{"compound": "MgBeSe2", "space_group": "Cm", "method": "PBEsol", "ΔH_f [eV per atom]": -1.0}
{"compound": "NiAl", "space_group": "Pmmn", "observed": "NiAl (Pm-3m): volume 11.96 Å³/atom (diffraction)", "method": "PET-OMAD-S (machine-learned potential)", "cell volume per atom [Å^3/atom]": 12}
{"compound": "Ba2In2O5", "space_group": "Ima2", "system": "+2.4% uniaxial strain along [100]", "method": "r2SCAN", "longest In–neighbour distance in the first coordination sphere [Å]": 2.375, "average strain perpendicular to the loading direction [%]": -0.903}
{"compound": "V₃Cr₅", "space_group": "P4/mmm", "method": "r2SCAN", "unit-cell edge length a [Å]": 2.872, "length of lattice vector c [Å]": 11.58, "density [g/cm3]": 7.177, "average nearest-neighbor distance ⟨d_NN⟩ [Å]": 2.470}
{"compound": "NbTaW4", "space_group": "Cmmm", "method": "r2SCAN", "electron-phonon coupling constant λ": 0.162, "electronic MFP λ_e (T = 300 K) [nm]": 26.57}
{"compound": "Au₃Ag₂In", "space_group": "P6̄m2", "system": "shear strain of +2.25% between the [112̄0] and [0001] directions", "method": "HSE12s", "calculated VBM–CBM gap [eV]": 0.0}
{"compound": "In₄Pd₄BiSb₃", "space_group": "P4̄3m", "method": "AM05", "calculated VBM–CBM gap [eV]": 0.0}
{"compound": "InGa₂P₂Sb", "space_group": "Imm2", "system": "uniaxially strained by -2.25% along [010]", "method": "r2SCAN", "calculated direct band gap [eV]": 0.573}
{"compound": "TaPd₂Zn", "space_group": "P4/mmm", "method": "PBEsol", "ΔH_f [eV per atom]": -0.5}
{"compound": "Pd₂Cd₅Ag", "space_group": "Cmmm", "method": "vdW-DF3-opt1", "ΔH_f [eV per atom]": -0.2}
{"compound": "hexagonal MnCoGe", "space_group": "P6₃/mmc", "system": "+3% axial strain along [112̄0] at fixed cross-section", "method": "PBEsol+DMFT", "maximum PM-phase persistent d-shell moment [μ_B]": 3.231, "largest instantaneous d-electron local moment [μ_B]": 3.452}
{"compound": "InAl₂P₃", "space_group": "I4̄m2", "system": "uniaxially strained by +2% along [001]", "method": "PBEsol", "softest optical mode frequency at q = 0 (negative if unstable) [1/cm]": 85.43, "average κ_L at 300 K [W/m-K]": 28.78, "in-plane (⊥ c) lattice thermal conductivity at 300 K [W/m-K]": 33.34, "directionally averaged lattice thermal conductivity at 300 K without isotope scattering [W/m-K]": 28.84}
{"compound": "Au₂SnSb", "space_group": "R3̄m", "method": "MACE-MPA-0 (machine-learned potential)", "second-order elastic constant C44 [GPa]": 28.51, "isotropic Poisson ratio (VRH)": 0.421, "polycrystalline longitudinal elastic wave velocity v_l [km s⁻¹]": 2.677, "aggregate shear-wave velocity V_S [km s⁻¹]": 0.987, "Debye temperature Θ_D from the average sound velocity [K]": 115.7}
{"compound": "Sr₂FeAuP₂", "space_group": "P6̄m2", "method": "HISS", "remark": "not the ground state; doubtful: the run may have ended in a false, metastable or unconverged electronic or spin state; without LO-TO splitting", "highest-frequency Γ mode without LO–TO splitting [1/cm]": 292}
{"compound": "Ba₂GaTaO₆", "space_group": "Fm3̄m", "method": "AK13", "average electronic part of the relative permittivity": 4.380, "isotropically averaged refractive index n(λ → ∞)": 2.093, "optical birefringence (extraordinary minus ordinary)": 0.000}
{"compound": "zinc-blende CdSe", "space_group": "F-43m", "system": "+1.5% uniaxial strain along [111]", "observed": "unstrained CdSe (P63mc): volume 28.05 Å³/atom (diffraction)", "method": "Stillinger-Weber (force field)", "cell volume per atom [Å^3/atom]": 28}
{"compound": "Mg₂Hg₄Te₃Se₃", "space_group": "P1", "method": "HSE06", "calculated VBM–CBM gap [eV]": 0.8}
{"compound": "Hf3Al2B4", "space_group": "R32", "system": "+0.8% uniaxial strain along [1-100]", "method": "HISS", "density of electronic states g(E) within roughly 0.2 eV on either side of the Fermi level [states/eV per atom]": 0.106, "elastic strain energy [meV atom⁻¹]": 0.789, "uniaxial stress σ (positive in tension) [GPa]": 2.655}
{"compound": "Co2SbAsS2", "space_group": "P21", "system": "+3% uniaxial strain along [001]", "method": "MS1", "elastic strain energy [meV atom⁻¹]": 10.99, "uniaxial stress σ (positive in tension) [GPa]": 7.665}
{"compound": "CdIn₄P₄Se", "space_group": "R3m", "system": "shear strain of +2.4% between the [11̄00] and [112̄0] directions", "method": "vdW-DF", "remark": "doubtful: the gap is so narrow that the bands may be crossed or inverted", "calculated VBM–CBM gap [eV]": 0.1}
{"compound": "CrB-type NiB", "observed": "a = 2.925, b = 7.396, c = 2.966 Å (diffraction, on the paper's own axes), density 7.13 g/cm³ (CrB type)", "method": "r2SCAN", "unit-cell edge length a [Å]": 2.918, "b [Å]": 7.311, "length of lattice vector c [Å]": 2.963, "density [g/cm3]": 7.304, "average nearest-neighbor distance ⟨d_NN⟩ [Å]": 1.935, "shortest Ni nearest-neighbor distance [Å]": 2.086}
{"compound": "InAl₂Sb₃", "space_group": "I4̄m2", "method": "PBEsol", "softest optical mode frequency at q = 0 (negative if unstable) [1/cm]": 44.70}
{"compound": "BeZnI₄", "space_group": "I222", "method": "TASK", "remark": "doubtful", "harmonic average of the effective mass of holes over crystal directions [mₑ]": 1.070}
{"compound": "Sc2Zr2CoNiZn2", "space_group": "I4mm", "system": "at 4 GPa", "method": "r2SCAN+SOC", "cell volume per atom [Å^3/atom]": 16}